Computed values

- hexagonal nickel monosulfide, initial symmetry P63mc: DFT-PBE volume 13.4 Å³/atom [experiment: volume = 13.60 Å³/atom (diffraction)]
- NbCo (space group P-6m2, #187): DFT-PBEsol volume 13.8 Å³/atom
- CdAlGaS4 (space group I-4, #82): rev-vdW-DF2 volume 22.6 Å³/atom
- TaMoCSi (space group R3m), -0.8% biaxial strain in the (0001) plane: PET-OMat-S (machine-learned potential) volume 13.6 Å³/atom
- dipotassium oxide (space group Fm-3m, #225): DFT-PBE volume 22.6 Å³/atom [experiment: volume = 22.22 Å³/atom (diffraction)]
- eskolaite (chromium(III) oxide), under uniaxial strain of -0.75% in the [0001] direction: rigid-ion Morse (force field) volume 9.8 Å³/atom [experiment: unstrained Cr2O3 (R-3c): volume = 9.64 Å³/atom (diffraction)]
- NbPBr (space group P-6m2, #187): PBE+D3(BJ) volume 19.7 Å³/atom
- Ga5AlN6 (space group R3, #146): PET-OMat-S (machine-learned potential) volume 11.6 Å³/atom
- In3N2As (space group Imm2, #44), biaxially strained by -1% in the (001) plane: SevenNet-l3i5 (machine-learned potential) volume 19.5 Å³/atom
- Na2CaNI (space group P4/mmm, #123): PET-OMat-S (machine-learned potential) volume 23.4 Å³/atom
- Ni2InSb (space group P2_1, #4): DFT-PBE volume 16.8 Å³/atom
- PtGe (space group F-43m): DFT-PBE volume 22.2 Å³/atom [experiment: PtGe (Pnma): volume = 16.08 Å³/atom (diffraction)]
- iron(II) selenide (space group Cmme, #67), biaxially strained by +1% in the (001) plane: rev-vdW-DF2 volume 18.5 Å³/atom [experiment: unstrained FeSe (P4/nmm): volume = 19.68 Å³/atom (293 K, diffraction)]
- Ti2P2As3Br3 (space group Cm, #8): DFT (LDA) volume 21.2 Å³/atom
- PbHfO3 (space group P4mm): SevenNet-l3i5 (machine-learned potential) volume 14.5 Å³/atom [experiment: PbHfO3 (Pbam): volume = 14.12 Å³/atom (diffraction)]
- monoclinic HfO2 (space group P21/c), +1.2% biaxial strain in the (001) plane: DFT-PBEsol volume 11.4 Å³/atom [experiment: unstrained HfO2 (P21/c): volume = 11.53 Å³/atom (diffraction)]
- ScZnAlC2 (space group P-4m2, #115): DFT-PBE volume 13.6 Å³/atom
- Cu2CdSiSe4 (space group I-4, #82), under uniaxial strain of +1.5% in the [001] direction: PET-MAD-S 1.6 (machine-learned potential) volume 22.6 Å³/atom
- GaAlP2 (space group R3m, #160), biaxially strained by +4.5% in the (0001) plane: GFN1-xTB (tight binding) volume 23.4 Å³/atom
- Sn4Si (space group R-3m, #166): PET-OMat-S (machine-learned potential) volume 33.2 Å³/atom
- AgIn (space group P-6m2): PBE+D3(BJ) volume 20.1 Å³/atom
- Al2PAs (space group P3m1, #156): PET-OMat-S+D3(BJ) (machine-learned potential) volume 21.5 Å³/atom
- WMoO6 (space group Pmma, #51), 33% unlike-species pairs, Pmma ordering: PET-OMat-S (machine-learned potential) volume 14.4 Å³/atom
- layered hexagonal aluminum nitride: DFT-r2SCAN volume 9.7 Å³/atom [experiment: AlN (P63mc): volume = 10.43 Å³/atom (diffraction)]
- palladium (space group Fm-3m, #225): AM05 volume 14.5 Å³/atom [experiment: volume = 14.71 Å³/atom (diffraction)]
- Ba2HfTiO6 (space group Fm-3m): SevenNet-l3i5 (machine-learned potential) volume 14.0 Å³/atom
- LiInHf2O6 (space group R3): WC volume 12.1 Å³/atom
- Gd2HfRh5B2 (space group P4/mbm, #127): PBE+U volume 15.4 Å³/atom
- Mg2Cd2SeTe3 (space group Fmm2, #42): DFT-PBEsol volume 32.0 Å³/atom
- SiC (space group Imm2): AM05 volume 10.7 Å³/atom [experiment: SiC (R3m): volume = 10.34 Å³/atom (diffraction)]
- MnFeAlSb (space group P21), +1.5% uniaxial strain along [001]: SevenNet-0 (machine-learned potential) volume 14.7 Å³/atom
- tantalum diselenide (space group P6_3/mmc, #194): PBE+D3(BJ) volume 21.5 Å³/atom [experiment: volume = 21.58 Å³/atom (diffraction)]